GeBi4Te7 [P-3m1, #164], ε = +3.6% along [11-20], all other strain components zero
functional: rev-vdW-DF2
conduction-band effective mass: 0.12 m_0
experiment: GeBi4Te7 (P-3m1): electron mass 0.27 m_e (conductivity mass, strongly degenerate n-type, reflectivity)

Ga5PAs4 [R3m, #160]
functional: GFN1-xTB (tight binding)
C44: 27.91 GPa
Hill-averaged Poisson ratio: 0.274
empirical Vickers hardness estimate: 4.726 GPa
speed of sound (longitudinal, polycrystalline): 4.594 km s⁻¹
speed of sound (shear waves, polycrystal): 2.564 km s⁻¹
Debye temperature from elastic constants: 295.9 K

SnGeSi2P4 [I-4, #82]
functional: DFT-PBEsol
density: 3.967 g/cc
average nearest-neighbor distance ⟨d_NN⟩: 2.353 Å
a: 6.319 Å
unit cell dimension c: 7.786 Å
mean bond length between the Sn site and its 4 nearest neighbours: 2.745 Å

CdSnZnO3 [P4mm, #99]
functional: rev-vdW-DF2
density: 6.102 g/cc
average nearest-neighbor distance ⟨d_NN⟩: 2.135 Å
a: 3.955 Å
unit cell dimension c: 11.99 Å
mean bond length between the Cd site and its 4 nearest neighbours: 2.246 Å

Sb2RuFeO6 [C2/m, #12], external pressure of 10 GPa
functional: DFT-PBEsol
remark: doubtful
net spin moment: 0.27 μ_B/atom

LiGaO2 [P4/mmm, #123], uniaxial strain ε = -0.8% along [001]
functional: GW (G0W0@PBEsol)
theoretical minimum direct energy gap: 3.726 eV
experiment: unstrained LiGaO2 (Pna21): band gap 5.6 eV (powder, optical band gap)

CoNi7Si3Ge [Pm]
functional: DFT-PBEsol
theoretical band gap E_g: 0.00 eV

GeSi4C [P3m1, #156], (0001) in-plane biaxial strain of +2%
functional: GFN1-xTB (tight binding)
mean atomic volume: 19.2 Å³/atom

LaScO3 [P3m1, #156]
functional: DFT-PBEsol
remark: doubtful: the cell is unstable against strain in DFT
C11: 199.4 GPa
C12: 156.6 GPa
C13: 82.96 GPa
C33: 142.2 GPa
C44: 66.83 GPa

MoNbVSi6 [P2, #3]
functional: DFT-PBE
density: 5.489 g/cc
average nearest-neighbor distance ⟨d_NN⟩: 2.519 Å
a: 4.672 Å
unit cell dimension b: 6.488 Å
unit cell dimension c: 4.683 Å
angle between the a and c axes of the conventional cell: 119.5 °

PbTe [P63/mmc, #194], (0001) in-plane biaxial strain of -1.5%
functional: B3PW91
remark: doubtful: the run may have ended in a false, metastable or unconverged electronic or spin state
theoretical minimum direct energy gap: 0.742 eV
experiment: unstrained PbTe (rocksalt, Fm-3m): smallest direct gap 0.32 eV (300 K)

SbPbS2 [P63/mmc, #194]
functional: DFT (LDA)
formation energy: -0.16 eV per atom

Ga5AlN6 [Cm], -2.4% uniaxial strain along [010]
functional: GFN1-xTB (tight binding)
mean atomic volume: 12.7 Å³/atom

Pb2MnS3 [C2/m, #12]
functional: MACE-MPA-0 (machine-learned potential)
formation energy: -0.48 eV per atom

Cs2AgYCl6 [Fm-3m, #225]
functional: DFT-PBEsol
mean atomic volume: 29.5 Å³/atom

Hf2Zr2C3N [R-3m, #166], (0001) in-plane biaxial strain of -2.4%
functional: DFT-PBEsol
mean atomic volume: 11.8 Å³/atom

NbAl5 [R-3c]
functional: PET-OMat-S (machine-learned potential)
incompressibility: 105 GPa

CrO3 [Ama2]
functional: r2SCAN+rVV10
mean atomic volume: 13.7 Å³/atom
experiment: volume 14.71 Å³/atom (diffraction)

BaSrZr2O6 [Cmmm, #65]
functional: MACE-MPA-0+D3(BJ) (machine-learned potential)
formation energy: -3.46 eV per atom

CdZnO2 [P3m1, #156], (0001) in-plane biaxial strain of +4.5%
functional: DFT-PBE
E_strain: 22.69 meV/atom
⟨σ_∥⟩ (tension positive): 5.361 GPa

Hf2TiS3Se3, isolated sheet, keeping the Hf2ZrS3Se3 lattice
functional: DFT-HSE06
theoretical band gap E_g: 1.25 eV

CuTaS3 [Pnma], +1.5% biaxial strain in the (001) plane
functional: DFT-r2SCAN
E_strain: 3.241 meV/atom
⟨σ_∥⟩ (tension positive): 1.734 GPa

HfNb3N4 [Imm2, #44], (100) in-plane biaxial strain of +3%
functional: DFT-PBE
mean atomic volume: 11.4 Å³/atom

NbTi3C4 [R-3m, #166], (0001) in-plane biaxial strain of +2%
functional: MACE-MPA-0 (machine-learned potential)
E_strain: 14.15 meV/atom
⟨σ_∥⟩ (tension positive): 10.43 GPa